Calculated properties

crystal  space group  system  functional  remark  result  lab value
pyrite-type FeTe2  -  -  r2SCAN meta-GGA  doubtful  D(E) averaged from about 0.4 eV below to about 0.4 eV above EF 0.155 states/eV per atom  -
BaSrF4  P4/nmm  -0.5% biaxial strain in the (001) plane  RPBE  -  calculated minimum vertical band gap 7.287 eV  -
TiW2NbS8  P3m1  +1% biaxial strain in the (0001) plane  DFT (PBE)  -  D(E) averaged from about 0.4 eV below to about 0.4 eV above EF 0.298 states/eV per atom  -
wurtzite HgTe  P63mc  -1.2% biaxial strain in the (11-20) plane  DFT (PBE)  without LO-TO splitting  highest phonon wavenumber at q = 0 (without LO–TO splitting) 128 cm-1  HgTe (zinc blende, F-43m): highest zone-centre phonon = 116 cm⁻¹ (film, 1.5 K, resonant Raman scattering)
FeCoPtRh  Pmmm, #47  -  DFT-LDA  -  D(E) averaged from about 0.2 eV below to about 0.2 eV above EF 1.175 states/eV per atom; mean magnitude of the group velocity on the Fermi surface 3.025 10⁵ m/s; spin polarisation of the electronic states near the Fermi level 12.90 %; largest single-site spin moment (m_max) 2.719 Bohr magnetons  -
B2NP  P-6m2, #187  at a pressure of 1 GPa  DFT-LDA  -  volume 12.4 Å³ per atom  -
RuGe  Pm-3m, #221  -  CHGNet 0.3.0 (machine-learned potential)  -  c11 284.6 GPa; c12 238.2 GPa; c44 -2.29 GPa  -
ordered Sn0.625Si0.375  P-43m, #215  -  DFT (PBEsol)  -  volume 28.7 Å³ per atom  -
Li9Pb4  P63/mmc, #194  -  DFT (PBE)  -  density 5.554 g cm⁻³; mean distance to the closest neighbouring atom 2.866 Å; unit-cell edge length a 4.829 Å; c-axis lattice parameter 26.39 Å; average Pb-site bond length (first coordination sphere) 3.114 Å  -
AuNi3Sn4  P2/m, #10  -  DFT (PBEsol)  -  D(E) averaged from about 0.2 eV below to about 0.2 eV above EF 0.501 states/eV per atom  -
ordered ZrS1.5Se0.5  -  isolated sheet  PBE+SOC  -  calculated energy band gap 0.69 eV  -
Nb3WSe8  Imm2, #44  -  DFT (PBE)  doubtful  D(E) averaged from about 0.4 eV below to about 0.4 eV above EF 0.591 states/eV per atom  -
Ta2ZrN3  P-6  -  PET-OMat-S (machine-learned potential)  -  c44 170.9 GPa  -
wurtzite AlSb  P63mc, #186  uniaxially strained by -0.75% along [0001]  HSE06@PBE  -  calculated minimum vertical band gap 1.530 eV  unstrained AlSb (phase not stated): smallest direct gap = 2.3 eV (298 K, at zone centre)
Y2ScAlO6  P4/mmm, #123  -  DFT (PBEsol)  -  calculated energy band gap 2.37 eV  -
YInTeSe  R3m, #160  -  r2SCAN+rVV10  -  calculated minimum vertical band gap 1.207 eV  -
β-Sn3N4  P63/m  -  r2SCAN meta-GGA  -  lowest zone-center optical phonon frequency (negative if imaginary) 61.92 cm-1  -
PtAgCu3  Cm, #8  [010]–[001] shear strain: +2.25%  PBE+SOC  -  calculated energy band gap 0.00 eV  -
RuCuAl2  Cmmm, #65  -  DFT (PBEsol)  -  D(E) averaged from about 0.4 eV below to about 0.4 eV above EF 0.311 states/eV per atom  -
Ag2S  Pn-3m, #224  -  PET-OMAD-S (machine-learned potential)  -  volume 25.3 Å³ per atom  Ag2S (P21/c): volume = 17.97 Å³/atom (diffraction)
MoO2Br2  -  sheet, +1% biaxial strain in its plane  HSE06@PBE  -  E_vac − E_VBM 7.77 eV  -
zinc-blende ZrC  F-43m, #216  -  GW (G0W0@PBEsol)  -  calculated minimum vertical band gap 0.538 eV  -
Ge3C  P-4m2  -  DFT (PBEsol)  doubtful  D(E) averaged from about 0.2 eV below to about 0.2 eV above EF 0.104 states/eV per atom  -
ordered In0.5Al0.5P0.5Sb0.5  Pmm2, #25  uniaxially strained by +1.5% along [100]  DFT (PBE)  -  calculated energy band gap 0.42 eV  -